Simulation summary

Formula & Symmetry & measured & Method & Ru spin magnetic moment m$_{s}$ [μB] \\
\hline
RuO$_{2}$ & P4$_{2}$/mnm, tetragonal & - & r²SCAN+D3 & 0.74 \\
B2 RuGa & Pm-3m & - & vdW-DF2 & 0.00 \\
layered perovskite Sr$_{2}$RuO$_{4}$ & I4/mmm, tetragonal & - & vdW-DF-cx & 0.17 \\
Ba$_{4}$Ru$_{3}$O$_{10}$ & Cmce, orthorhombic & ordered moment 1 μB (for Ru, roughly, the largest, on the Ru at the trimers' ends) & AM05 & 0.57 \\
nine-layer rhombohedral BaRuO$_{3}$ & - & - & HSEsol & 1.15 \\